Within PBEsol, the (110) surface of Heusler Ni2CuSb (d_slab = 4.2 Å) is found to have a calculated band gap of 0.00 eV.
Within HSE12, the (010) surface of Zn3Se2Te in No. 9 (d_slab = 12.3 Å) is found to have a calculated band gap of 2.88 eV.
Within HISS, the (100) surface of Ti2Te3 in C2/m (12.0 Å film) (remark: doubtful) is found to have a calculated band gap of 0.56 eV.
Within HISS, the (100) surface of Ag2SnS2Te in No. 36 (d_slab = 12.3 Å) is found to have a calculated band gap of 2.40 eV.
KCl2 in No. 2 was studied in GW (G0W0 from r2SCAN), where its calculated band gap equals 5.43 eV.
The (101) surface of Pd2Al in I4/mmm (14.1 Å film) was studied in LDA, where its calculated band gap equals 0.00 eV.
Within BEEF-vdW, a (11-20) film of SrCaRhGa (about 11 Å thick (on the ordered crystal's own axes)) is found to have a calculated band gap of 0.00 eV.
Experimentally, bulk Ti2Co (Fd-3m) has a band gap of 0 eV (a metal, no gap). The (100) surface of Ti2Co in No. 140 (d_slab = 5.8 Å) was studied in HSE06, where its calculated band gap equals 0.00 eV.
Hf2CrIn in P4/mmm was studied in PBEsol+SOC, where its calculated band gap equals 0.00 eV.
Al6Sb5As in No. 189 was studied in PBEsol, where its calculated band gap equals 0.00 eV.
Within SOGGA, the (100) surface of InSnBi in No. 107 (d_slab = 9.0 Å) is found to have a calculated band gap of 0.00 eV.
When bulk Bi2Se2Te (alloy, R-3m) is measured, the band gap is 0.25 eV (ARPES at 10-80 K). Within HISS, a 2D sheet of Bi2Se2Te in No. 160 (number of layers: 1) is found to have a calculated band gap of 1.58 eV.
Measurements on P (phosphorene) find a band gap of 2.0 eV (monolayer, direct, approximate). Within HSEsol, a 2D sheet of elemental phosphorus in No. 164 (number of layers: 1) is found to have a calculated band gap of 2.72 eV.
Within r²SCAN, the (11-20) surface of ordered PbSe0.4Te0.6 in No. 166 (d_slab = 8.9 Å) is found to have a calculated band gap of 1.26 eV.
Co2Ru4Ge2Si in No. 38 was studied in HSE06 (remark: doubtful: the cell isn't fully relaxed), where its calculated band gap equals 0.00 eV.
Li2IrBr6 in No. 162 was studied in SCAN+rVV10, where its calculated band gap equals 0.00 eV.